Pt3In3Sn2 (space group Pmm2) / PBE (remark: doubtful: the k-mesh, or the interpolation on it, may be too coarse) / lattice constant a: 3.026 Å / lattice constant b: 8.622 Å / lattice constant c: 7.089 Å / density: 10.48 g/cm³ / mean distance to the nearest neighbour: 2.795 Å / shortest distance from In to its first shell of neighbours: 2.773 Å
orthorhombic ordered Sn$_{0.25}$Ge$_{0.25}$Si$_{0.5}$O$_2$ (space group Pmmm), +1% uniaxial strain along [010] / PBEsol / lattice constant a: 2.862 Å / lattice constant b: 6.261 Å / lattice constant c: 6.305 Å / density: 5.519 g/cm³ / mean distance to the nearest neighbour: 1.837 Å / shortest distance from Ge to its first shell of neighbours: 1.908 Å
rhombohedral Ba$_2$BiTaO$_6$ (space group R$\bar{3}$), +1% biaxial strain in the (0001) plane / PBE / lattice constant a: 6.216 Å / lattice constant c: 14.73 Å / density: 7.687 g/cm³ / mean distance to the nearest neighbour: 2.208 Å / shortest distance from Ta to its first shell of neighbours: 2.019 Å / longest distance from Ta to its first shell of neighbours: 2.019 Å
monoclinic CoPtNi$_2$Si$_4$ (space group Pm) / PBE / lattice constant a: 5.240 Å / lattice constant b: 3.379 Å / lattice constant c: 5.831 Å / density: 7.781 g/cm³ / mean distance to the nearest neighbour: 2.314 Å / β of the conventional cell: 90.15 °
ThCr2Si2-type LaCo2P2 (space group I4/mmm), no spin / PBEsol (remark: doubtful) / lattice constant a: 3.683 Å / lattice constant c: 11.40 Å; vs expt.: LaCo2P2 (I4/mmm): a = 3.815, c = 11.04 Å
Ca2DyCoSb3 (space group Pnma) / PBE / lattice constant a: 12.37 Å / lattice constant b: 4.477 Å / lattice constant c: 13.95 Å
ilmenite-type lithium metaarsenate (space group R$\bar{3}$) / PBEsol / lattice constant a: 4.846 Å / lattice constant c: 14.22 Å / density: 4.473 g/cm³ / mean distance to the nearest neighbour: 1.871 Å; vs expt.: a = 4.808, c = 14.21 Å (diffraction); LiAsO3 (C2/c): density = 3.66 g/cm³ (single crystal, pycnometry)
indium(II) telluride-II, at 3 GPa / PBE / lattice constant a: 6.154 Å / density: 6.910 g/cm³ / mean distance to the nearest neighbour: 3.077 Å / shortest distance from Te to its first shell of neighbours: 3.077 Å / longest distance from Te to its first shell of neighbours: 3.077 Å / change in volume: -6.229 %; vs expt.: InTe (Fm-3m) at ambient pressure: a = 6.154 Å; InTe (tetragonal, I4/mcm) at ambient pressure: density = 6.29 g/cm³
trigonal CSi$_7$ (space group P3m1), at 6 GPa / PBEsol / lattice constant a: 3.556 Å / lattice constant c: 12.06 Å / density: 2.624 g/cm³ / mean distance to the nearest neighbour: 2.144 Å / shortest distance from Si to its first shell of neighbours: 1.899 Å / longest distance from Si to its first shell of neighbours: 2.315 Å
WMo3S8 (space group Imm2), -1% biaxial strain in the (010) plane / PBE+D3(BJ) / lattice constant a: 3.118 Å / lattice constant b: 24.25 Å / lattice constant c: 5.401 Å / density: 5.921 g/cm³ / mean distance to the nearest neighbour: 2.394 Å / shortest distance from S to its first shell of neighbours: 2.392 Å
GeSi3O8 (space group C2) / PBE / lattice constant a: 7.198 Å / lattice constant b: 7.194 Å / lattice constant c: 7.101 Å / density: 2.573 g/cm³ / mean distance to the nearest neighbour: 1.639 Å / β of the conventional cell: 90.29 °
hexagonal Ta$_3$SnS$_6$ (space group P6$_3$/mcm), +1% biaxial strain in the (11-20) plane / PBEsol / lattice constant a: 5.766 Å / lattice constant c: 14.64 Å / density: 6.775 g/cm³ / mean distance to the nearest neighbour: 2.499 Å / shortest distance from S to its first shell of neighbours: 2.457 Å / longest distance from S to its first shell of neighbours: 2.478 Å